DFT results

* C13H6F3I2N [P2_12_12_1, orthorhombic], under 4 GPa: HSE06+D3 calculated band gap 2.70 eV
* Pb4SnS3Se2 [I4/mmm, tetragonal]: TASK calculated band gap 1.01 eV
* Sc4SnSbTe2 [P2/m, monoclinic]: r2SCAN+D3(BJ)-ATM+SOC calculated band gap 0.00 eV
* NiPd2CuSn4 [C2/m, monoclinic], uniaxial strain ∥ [001]: +2.4%: HSE calculated band gap 0.00 eV
* cotunnite-type CdF2: RS-DDH calculated band gap 6.50 eV; vs experiment: CdF2 (Fm-3m): optical gap 8.0 eV (reflection spectroscopy)
* Ni2Cu2InBi [P-6m2, hexagonal]: r²SCAN calculated band gap 0.00 eV
* C3H3IO2 [Cmce], at 0.5 GPa: rVV10 calculated band gap 2.36 eV
* HfZrCo2Pd2Zn2 [P-4m2, tetragonal]: HSE calculated band gap 0.00 eV
* Ti2VS2Se4 [P3m1, trigonal], keeping the Nb2VS2Se4 lattice: HSE06+D3(BJ) calculated band gap 0.00 eV
* Mg2CdZnS4 [Cm, monoclinic], Cm-ordered: r2SCAN0 calculated band gap 4.23 eV
* Fe4Ir2GaSn [P-4m2, tetragonal], keeping the Fe4Ir2GaGe lattice: HSEsol calculated band gap 0.00 eV
* ZnSe [R3m, rhombohedral]: M05 calculated band gap 3.34 eV; vs experiment: ZnSe (F-43m): band gap 2.6 eV (0 K)
* V6MnCo [Cmmm], at 5 GPa: HSE calculated band gap 0.00 eV
* Cu3Ga [Pm-3m, cubic]: HSE calculated band gap 0.00 eV
* CuAg3Hg2Si2S8 [P1], at 0.5 GPa: HSE calculated band gap 1.70 eV
* NaLi2AcP2 [P-3m1, trigonal], uniaxial strain ∥ [0001]: +1.6%: HSE12 calculated band gap 1.68 eV
* C18H8N4Te2 [C2/m, monoclinic], under 1 GPa: HSE06+D3(BJ) calculated band gap 0.00 eV
* Ni2Cu4Al9 [P-3m1, trigonal], under 15 GPa: HSE calculated band gap 0.00 eV
* Cd5ZnS5Te [P3m1, trigonal]: HSE calculated band gap 0.71 eV
* YSi2 [Cmcm, orthorhombic]: AM05 calculated band gap 0.00 eV; vs experiment: YSi2 (phase not stated): band gap 0 eV (metallic, no gap)
* La2MnZnAs2S2 [P-4m2, tetragonal], +1% (100) biaxial strain, out-of-plane dimension fixed: HSEsol calculated band gap 0.82 eV
* VAu [Pm-3m]: WC calculated band gap 0.00 eV
* LiNbO3-type MgTiO3, uniaxial strain ∥ [1-100]: +1.5%: DD-RSH-CAM calculated band gap 6.62 eV; vs experiment: unstrained MgTiO3 (geikielite, R-3): band gap 3.7 eV
* UIn [P4/mmm, tetragonal]: GGA-PBEsol calculated band gap 0.00 eV